Computed values

## HfMoSi (P-62m), same cell size and shape as TaMoSi
PBEsol results
theoretical band gap: 0.0 eV

## ScInGaN₃ (P3m1), pressure: 3 GPa
SCAN0 results
theoretical band gap: 3.9 eV

## RuIr (Pmma)
BEEF-vdW results
theoretical band gap: 0.0 eV

## GeSi5C6 (P31m), on the lattice of SnSi5C6
LDA results
theoretical band gap: 2.4 eV

## TiPtGe (P6₃mc)
r2SCAN+rVV10 results
theoretical band gap: 0.0 eV

## ZnInF₆ (R-3), [0001]–[1-100] shear strain: +1.8%
HSE06 results
theoretical band gap: 0.0 eV

## Pd₄Au (Immm), +1.5% equibiaxial strain in (010)
HSE06 results
theoretical band gap: 0.0 eV

## VW (P-3m1), 3 + 3 superlattice
HSE12s+SOC results
theoretical band gap: 0.0 eV

## Cd₅SSe₂Te₂ (R3m)
M05 results
theoretical band gap: 2.0 eV

## Pb₃SnSTe₃ (R3m), +2% strain applied along the [0001] axis
HSE06 results
theoretical band gap: 0.8 eV

## Zn₂SiO₄-III (Pnma), +0.5% equibiaxial strain in (010)
DD-PBE0 results
theoretical band gap: 6.3 eV
expt.: unstrained Zn2SiO4 (willemite, R-3): band gap = 5.4 eV

## Cl3F (Cmc21), at 8 GPa
r2SCAN+D3(BJ) results
theoretical band gap: 2.0 eV

## Sc₂Se₂Te (Immm), +0.5% equibiaxial strain in (100)
r2SCAN+rVV10 results
theoretical band gap: 1.0 eV

## KCuSe (P63/mmc)
r2SCAN0 results
theoretical band gap: 2.2 eV

## MgGePAs (R3m)
PBEsol results
theoretical band gap: 0.0 eV

## CaAs₂O₆ (P-31m)
SCAN0 results
theoretical band gap: 6.7 eV

## AlB₂As₃ (Imm2)
HSE06 results
theoretical band gap: 1.1 eV

## AuCuGa₂Te₄ (I-42m)
SOGGA results
theoretical band gap: 0.0 eV

## Li2TlAsI6 (R-3)
r2SCAN results
theoretical band gap: 2.2 eV

## Al₃NPAs (Imm2), pressure: 7.5 GPa
r2SCAN-L results
theoretical band gap: 0.8 eV

## TiRuCN (I-4m2)
HSE06 results
theoretical band gap: 0.0 eV

## Hf₂TiZrN₄ (P2/m)
HSE06 results
theoretical band gap: 0.0 eV

## ZrSnSSe3 (P3m1)
RS-DDH results
theoretical band gap: 1.3 eV

## Sr₂FeTaO₆ (Fm-3m)
PBEsol results
remark: not the ground state
theoretical band gap: 0.0 eV
expt.: Sr2FeTaO6 (alloy, Pnma): band gap = 2.08 eV (nanostructure, diffuse reflectance)

## BaAl₂Se₄ (I422)
PBE0 results
theoretical band gap: 4.9 eV

## Li₂CdF₆ (Fm-3m)
HSE06 results
remark: doubtful: a missing or small moment may come from starting with too little spin, or none
theoretical band gap: 0.0 eV

## Y5Ag (P4/mmm)
SCAN results
theoretical band gap: 0.0 eV

## Sn2GeSi (P-6m2)
r2SCAN results
remark: doubtful: the gap is so narrow that the bands may be crossed or inverted
theoretical band gap: 0.1 eV

## In₃PS₃ (Cm), same cell size and shape as In₃AsS₃
PBEsol results
theoretical band gap: 0.4 eV

## Sr₅AsP₇ (Cm)
PBEsol results
theoretical band gap: 1.0 eV

## CdHg₂S₃ (P1)
DSH results
theoretical band gap: 1.7 eV

## TiSnSe₄ (P-3m1)
HSE06+D3(BJ) results
theoretical band gap: 0.4 eV